Computed values

With MS2, we obtain for BaSrCuAg (F-43m) a heat of formation of 0.01 eV per atom.
Calculations on Na2BaSnBr6 (R3) with vdW-DF yield a heat of formation of -1.91 eV per atom.
With r2SCAN+D3(BJ)-ATM, we obtain for Lu3NbO7 (Cmcm) a heat of formation of -3.59 eV per atom.
Calculations on TiIn4N5 (I-4m2) with DFT (PBEsol) yield a heat of formation of -0.24 eV per atom.
In experiments on CuAsS (Pnma), the formation enthalpy is -64.11 kJ/mol, or -0.2215 eV/atom (298 K, EMF with Cu+ solid electrolyte). With r2SCAN+D4, we obtain for lautite (CuAsS) (Pnma) (remark: doubtful: it includes the strain energy of another functional's geometry) a heat of formation of -0.27 eV per atom.
With AM05, we obtain for Ge3SnO6 (R-3) (remark: doubtful: it includes the strain energy of another functional's geometry) a heat of formation of -1.20 eV per atom.
Calculations on Ag2Al2Se3Te (C2) with r2SCAN+D3(BJ) (remark: doubtful: it includes the strain energy of another functional's geometry) yield a heat of formation of -0.62 eV per atom.
Calculations on Cu2ZnSiO4 (I-4) with r2SCAN+D3(BJ) (remark: doubtful: it includes the strain energy of another functional's geometry) yield a heat of formation of -1.63 eV per atom.
Calculations on BaCaH2N2 (I41md) with DFT (PBEsol) yield a heat of formation of -0.70 eV per atom.
Calculations on TaNb2Mo2Rh (I4mm) with PET-MAD-S 1.6 (machine-learned potential) yield a heat of formation of -0.29 eV per atom.
With DFT-LDA, we obtain for ZnSbSe2S (P-1) (remark: doubtful: it includes the strain energy of another functional's geometry) a heat of formation of -0.15 eV per atom.
Calculations on PtZr2S3Te3 (Cm) with rVV10 yield a heat of formation of -0.92 eV per atom.
Calculations on Al2NP (Pmc2_1) with r2SCAN meta-GGA yield a heat of formation of -1.01 eV per atom.
With optB86b-vdW, we obtain for CaPt2GaGe (I4mm) a heat of formation of -0.77 eV per atom.
Calculations on Cd2BN2Cl (C2/c) with PET-MAD-S 1.6 (machine-learned potential) yield a heat of formation of -0.60 eV per atom.
Calculations on RbC (Immm) with MS1 yield a heat of formation of 0.19 eV per atom.
Calculations on Ca2Au3Si (R-3m) with PET-MAD-S 1.6 (machine-learned potential) yield a heat of formation of -0.57 eV per atom.
With RPA@r2SCAN, we obtain for CsCaCO3F (P-6m2) a heat of formation of -2.56 eV per atom.
With DFT-LDA, we obtain for Mg5HgS2Se2Te2 (P1) a heat of formation of -1.02 eV per atom.
Calculations on Ti3CN2 (Cm) with HSE06 hybrid DFT (remark: doubtful: it includes the strain energy of another functional's geometry) yield a heat of formation of -1.06 eV per atom.
With PET-MAD-S 1.6 (machine-learned potential), we obtain for VNbCSn (P-3m1) a heat of formation of -0.46 eV per atom.
As measured, BN (P63/mmc) has a formation enthalpy of -254.4 kJ/mol (hexagonal, 298 K). With r2SCAN+rVV10, we obtain for hexagonal boron nitride a heat of formation of -1.41 eV per atom.
With r2SCAN meta-GGA, we obtain for ScZr2Ge6 (P6/mmm) a heat of formation of -0.16 eV per atom.
Calculations on CuHSe (P-1) with SCAN+rVV10 (remark: doubtful: it includes the strain energy of another functional's geometry) yield a heat of formation of -0.04 eV per atom.
Calculations on MgNbNi2 (P4/mmm) with r2SCAN-L yield a heat of formation of -0.16 eV per atom.
With DFT-LDA, we obtain for K3NbSe4 (I-43m) (remark: doubtful: it includes the strain energy of another functional's geometry) a heat of formation of -1.07 eV per atom.
Calculations on Cs2Rb2NaAg3S4 (Fmm2) with r2SCAN meta-GGA yield a heat of formation of -0.89 eV per atom.
Calculations on Ge2N2O (Cmc21) with DFT-LDA yield a heat of formation of -0.90 eV per atom.
Calculations on MoCoRh5Ga (Pmmm) with r2SCAN meta-GGA (remark: doubtful: the reference from which the result counts may be unsound) yield a heat of formation of -0.24 eV per atom.
With DFT (PBEsol), we obtain for LaIr2B2C (I4/mmm) a heat of formation of -0.57 eV per atom.
Calculations on Sn2HgO2Cl2 (C2/m) with r2SCAN meta-GGA (remark: doubtful: it includes the strain energy of another functional's geometry) yield a heat of formation of -1.05 eV per atom.
Calculations on ScZrAl (I4mm) with AM05 yield a heat of formation of -0.30 eV per atom.